compound & symmetry & case & functional & remark & result & experimental value \\
\hline
zinc blende tin carbide & - & - & GLLB-SC & - & calculated direct band gap 1.201 eV & - \\
Cu5Rh & P-3m1, #164 & - & PBEsol+DMFT & - & largest persistent d-electron local moment in the paramagnet 0.165 Bohr magnetons; maximum equal-time d-shell moment 1.228 Bohr magnetons; effective mass enhancement 1.149 & - \\
CoIr9Ru2 & P4/mmm, #123 & +1% biaxial (100) strain at constant perpendicular cell length & optPBE-vdW & - & density of states within about 0.4 eV of the Fermi energy 1.039 states/eV per atom; spin polarisation of the electronic states near the Fermi level -1.01 % & - \\
sodium lanthanum titanate (NaLaTi2O6) & P4/mmm, #123 & at the lattice parameters of NaLaSn2O6 & DFT-r2SCAN & doubtful & CBM effective mass 0.75 m_0 & - \\
SrAg2Si2 & I4/mmm & +1% biaxial strain in the (001) plane & optB88-vdW & - & mean atomic volume 21.0 Å³ per atom & unstrained SrAg2Si2 (I4/mmm): volume = 20.11 Å³/atom (diffraction) \\
SnHg4Se2Te3 & R-3m, #166 & - & DFT-HSE06 & - & calculated band gap 0.00 eV & - \\
IrTiSi & Pnma, #62 & uniaxial strain ∥ [001]: -1% & DFT-PBEsol & - & density of states within about 0.4 eV of the Fermi energy 0.636 states/eV per atom; strain-induced change in total energy 1.436 meV atom⁻¹; σ_uniaxial (tensile > 0) -3.161 GPa & - \\
Li2MgSiS4 & P1, #1 & - & DFT-PBEsol & - & mean atomic volume 20.6 Å³ per atom & - \\
BiSn2Ag12Sb & I4/mmm, #139 & - & DFT-PBEsol & - & mean atomic volume 18.6 Å³ per atom & - \\
MgRbK3P2 & R3m, #160 & - & DFT-PBEsol & - & CBM effective mass 0.22 m_0 & - \\
TiCo3Al5 & Imm2 & on the lattice of TiPt3Al5 & OFR2 & - & density of states within about 0.2 eV of the Fermi energy 0.858 states/eV per atom & - \\
IrLaH6 & R-3m, #166 & - & PBEsol+SOC & - & hole effective mass (harmonic mean over directions) 0.417 m_0 & - \\